Computed values

Sr2RuHfO6 [I4/m], F substituting for O (4-fold site), 8.33% F by GGA-PBE (remark: doubtful: the average over energy may be far from the value at the Fermi level itself, and can even change the other way) -> DOS within ~0.4 eV of E_F 0.327 states/eV per atom, spin polarization near E_F -74.69 %
Ga3Te2Se [Cm], nanosheet, number of layers: 1 by PBE+D3(BJ) -> enthalpy of formation -0.30 eV atom⁻¹
La3Si3Sb [P-6m2] by DFT-LDA -> DOS within ~0.4 eV of E_F 0.517 states/eV per atom
titanium molybdenum silicide (TiMoSi2) [Pmn2_1], neutral Si-on-Ti antisite, 32-atom supercell, elemental reference states by PET-OMAD-S (machine-learned potential) -> formation energy 3.66 eV
(001) trirutile-type MgTa2O6 surface, 9.2 Å slab by GGA-PBEsol -> electron affinity χ 4.99 eV
GaAl2PAs2 [Cm] by optB88-vdW -> theoretical largest energy gap near the Fermi level 1.578 eV, theoretical energy separation between the highest filled and lowest empty states 1.578 eV
Ga4Se3S3 [P1] by GGA-PBE (remark: doubtful) -> hole eff. mass (directional harmonic avg.) 0.426 m_0
(11-20) Al2AsSb surface [R3m], 6.3 Å slab by SCAN -> ionisation energy 5.25 eV
ZrOSe [P213], (001) surface, 11.6 Å film by DFT-LDA -> ionisation energy 4.74 eV
(010) PdSeS surface [Pca2_1], 17.1 Å slab by optB88-vdW -> theoretical energy gap 0.00 eV; vs experiment: bulk PdSeS (PdS2 type): band gap = 0.65 eV
Mo2S3Te [P3m1], neutral Mo-on-Te antisite, 24-atom supercell by rVV10 -> total spin moment m_s of the cell 2 Bohr magnetons, maximum site-projected spin moment 1.266 Bohr magnetons
(110) 3C-SiC surface [F-43m], d_slab = 6.2 Å, hydrogen termination by GGA-PBE -> electron affinity χ 2.70 eV
(110) zinc-blende GaP surface [F-43m], 7.8 Å slab by PBE0@PBE -> electron affinity χ 3.54 eV; vs experiment: electron affinity = 3.74 eV ((110) face, photoemission ionisation energy less the band gap)
Sn2Si3C2Ge3 [Cm], In substituting for Sn (3-fold site), 1 in 6 by RPBE -> DOS within ~0.4 eV of E_F 0.130 states/eV per atom
BiSbI6 [P312], nanosheet, number of layers: 1 by r2SCAN+D3(BJ) -> enthalpy of formation -0.65 eV atom⁻¹
alpha-SnO [P4/nmm], sheet, 3 layers by optB86b-vdW -> electron affinity χ 3.94 eV; vs experiment: SnO (P4/nmm): electron affinity = 3.8 eV (printed film about 4 nm thick, UPS)